Formula, Space group, Theory, Volume [Å³ per atom], expt.
behierite (tantalum orthoborate), -, r2SCAN+rVV10, 9, volume = 8.82 Å³/atom (diffraction)
Ba3 Np2 O7, #139, r2SCAN, 18, -
Pb23Sn8VTe32, Cm, r2SCAN+rVV10, 33, -
GaGeTe, R-3m, r2SCAN+rVV10, 28, -
Co2 O16 P5, #13, HSE06, 14, -
Ba16Mn7TiO32, C2/m, r2SCAN+U, 15, -
MgCu2-type lanthanum dialuminide, -, r2SCAN, 22, -
Cs1 Ge1 S5 Ta1, #2, r2SCAN, 28, -
Si3 Y1, #63, r2SCAN, 19, -
Rb2 S3 Si1, #12, r2SCAN+rVV10, 29, "volume = 29.48 Å³/atom (296 K, diffraction)"
Ag3 Se4 Sn1, #121, r2SCAN+rVV10, 27, -
Al10 O16 Zn1, #160, r2SCAN, 9, -
tin(II) oxide (SnO), #64, optB86b-vdW, 18, SnO (P4/nmm): volume = 17.48 Å³/atom (diffraction)
Hg6 O7 Si2, #12, r2SCAN, 17, volume = 16.74 Å³/atom (diffraction)
Ca4 Hf1 N4, #2, r2SCAN, 17, -
As2 Cr1 Cu1 Se6, #5, r2SCAN+rVV10, 23, -
Li1 O8 Ti4, #8, r2SCAN, 11, -
Ir2 Ni1 Ti1, #123, r2SCAN, 13, -
Mg1 O1 Y1, #64, r2SCAN, 21, -
Ba4 Co1 O6, #167, r2SCAN+rVV10, 16, -
Cl2 F2 Pb1 Sr1, #99, HSE06, 20, -
Pt3 Sb4 Zr3, #220, HSEsol, 20, -
Tl2GeO3, Cmc21, r2SCAN+rVV10, 18, -
Se4 Te3 Y4, #12, r2SCAN+rVV10, 30, -